Simulation summary

* Ni3B2 in Immm, +2% uniaxial strain along [001]: PET-OMat-S (machine-learned potential) average volume per atom 9 A^3/atom
* Ag3Zn6Ga2BO12 in I222, +2.25% biaxial strain in the (010) plane: r²SCAN average volume per atom 12 A^3/atom
* Cu2NbVO6 (copper niobium vanadium oxide) in R3, -4.5% uniaxial strain along [0001]: HSE06 average volume per atom 11 A^3/atom
* α-Ga2O3, +2.4% biaxial strain in the (10-10) plane: PBEsol average volume per atom 10 A^3/atom; vs measured: unstrained Ga2O3 (C2/m): volume = 10.44 Å³/atom (273 K, diffraction)
* Mn2CrTiS6 (manganese chromium titanium sulfide) in R3: PBEsol (remark: not the ground state) average volume per atom 15 A^3/atom
* Mg3HgSSe3 in Pm: HSE06 average volume per atom 26 A^3/atom
* TiNi5As in P4/mmm: r²SCAN average volume per atom 12 A^3/atom
* Ni5Si in Cmmm, -0.8% biaxial strain in the (001) plane: PBEsol average volume per atom 10 A^3/atom